Computed values

1. trigonal RaNi2F6 in P-31m, No. 162: r2SCAN+U volume per atom 15.8 Å³ per atom
2. orthorhombic Sc3AsS2 in Immm, No. 71: r²SCAN volume per atom 18.7 Å³ per atom
3. orthorhombic ZrTi2PdO in Cmcm, No. 63: r²SCAN volume per atom 14.7 Å³ per atom
4. hexagonal YAlCO in P63mc, No. 186: r2SCAN+rVV10 volume per atom 13.3 Å³ per atom
5. tetragonal trinickel phosphide in I-4, No. 82: r²SCAN volume per atom 10.6 Å³ per atom [experiment: volume 10.98 Å³/atom (diffraction)]
6. orthorhombic CaNb2O4 in Pbcn, No. 60: r²SCAN volume per atom 12.6 Å³ per atom [experiment: CaNb2O4 (Pbcm): volume 12.55 Å³/atom (diffraction)]
7. hexagonal Pd2SbTe in P-6m2, No. 187: r2SCAN+rVV10 volume per atom 21.0 Å³ per atom
8. hexagonal Hf2GaC in P63/mmc, No. 194: r²SCAN volume per atom 16.2 Å³ per atom
9. 1T-platinum diselenide in P-3m1, No. 164: r2SCAN+D4 volume per atom 21.6 Å³ per atom [experiment: volume 20.18 Å³/atom (diffraction)]
10. MgScAlO4 in P21/m: r2SCAN+rVV10 volume per atom 10.7 Å³ per atom
11. monoclinic NaNdFeWO6 in P21, No. 4: r²SCAN volume per atom 11.9 Å³ per atom
12. cubic perovskite barium cerate: HSE06 volume per atom 17.3 Å³ per atom [experiment: BaCeO3 (Pnma): volume 16.92 Å³/atom (diffraction)]
13. cubic NbPt6Ga in Fm-3m, No. 225: r²SCAN volume per atom 15.3 Å³ per atom
14. monoclinic Ti4CO5 in C2/m, No. 12: r²SCAN volume per atom 10.8 Å³ per atom
15. monoclinic Li6In3Sn in P21/m, No. 11: r²SCAN volume per atom 19.2 Å³ per atom
16. defect chalcopyrite cadmium gallium telluride in I-4, No. 82: r2SCAN+rVV10 volume per atom 32.0 Å³ per atom [experiment: volume 31.32 Å³/atom (diffraction)]
17. cubic W3Ni3C in Fd-3m, No. 227: r²SCAN volume per atom 11.9 Å³ per atom
18. Sc3GaN2 in P63/mmc: r²SCAN volume per atom 14.2 Å³ per atom
19. trigonal LaPtBr in P-3m1, No. 164: r²SCAN volume per atom 30.6 Å³ per atom
20. cubic Cu7Al in Fm-3m, No. 225: r²SCAN volume per atom 11.8 Å³ per atom
21. trigonal Y2ScS3 in P-3m1, No. 164: r2SCAN+rVV10 volume per atom 19.8 Å³ per atom
22. orthorhombic La3BiTe2 in Cmmm, No. 65: r2SCAN+rVV10 volume per atom 34.6 Å³ per atom
23. monoclinic DyNi2B2 in C2/c, No. 15: r²SCAN volume per atom 11.9 Å³ per atom
24. rhombohedral Sc2CuAl3 in R-3m, No. 166: GGA-PBEsol volume per atom 16.8 Å³ per atom